According to DFT-r2SCAN, SrThN2 [R-3m, no. 166] has a weighted surface energy of the Wulff shape of 0.74 J m⁻², a Wulff area ratio A_{hkl}/A_total for the dominant form of 100 %, a flatness of the minimum-surface-energy crystal shape of 1, an elongation of the equilibrium crystal shape of 1, a Wulff shape sphericity Ψ of 0.81 and a formation energy at a particle size of 5 nm of -1.409 eV/atom.
At the PBEsol level, SiO2: α-quartz with 1 C, 2 O and 1 H added, and 1 Si removed, in charge state +1, structure 64fe17 shows an energy relative to the initial configuration of -0.38 eV.
According to r2SCAN+rVV10, rhenium trioxide fluoride [Cmc21, no. 36] has a ρ of 6.71 g/cm³, a formation energy with respect to competing phases of 30 meV atom⁻¹ and a cohesion energy of 5.32 eV/atom.
At the r2SCAN+rVV10 level, HgAsO3 [P-31m, no. 162] shows a total magnetic moment per atom of 0.00 μ_B/atom.
At the DFT-r2SCAN level, Lu3Y2Pt2In [I4cm, no. 108] shows a volume per atom of 24.9 A^3/atom.
According to DFT-r2SCAN, full-Heusler Ru2VSi (remark: the magnetic order is undecided) has a total magnetic moment per atom of 0.00 μ_B/atom.
At the r2SCAN+rVV10 level, Y2RuGa [P4/mmm, no. 123] shows a total magnetic moment per atom of 0.00 μ_B/atom.
According to r2SCAN, MnO/CaO/Mo(100) at −0.5% strain has a work function Φ of 3.05 eV, an E_ordering of 29.2 meV, a thickness-integrated film stress of -5.59 N/m and a W_sep of 1.87 J m⁻².
According to PBEsol, Si: silicon with 2 C, 1 N and 1 H added, and 1 Si removed, structure d12921 has an energy relative to the initial configuration of -0.55 eV.
At the DFT-HSE06 level, trirutile magnesium tantalate shows a calculated direct band gap of 4.48 eV. Measurements on it find an optical gap of 4.28 eV (at an unstated temperature, from the absorption edge in transmission, on a single crystal).
At the HSE06, with the vacuum from r2SCAN level, the (01-12) facet of AuScO2 [R-3m, no. 166] shows an ionisation energy (IE) of the most stable crystal face calculated with HSE06 of 5.45 eV and a HSE06 electron affinity of 2.50 eV.
According to rev-vdW-DF2, CdI2-type magnesium iodide has a total magnetic moment per atom of 0.00 μ_B/atom.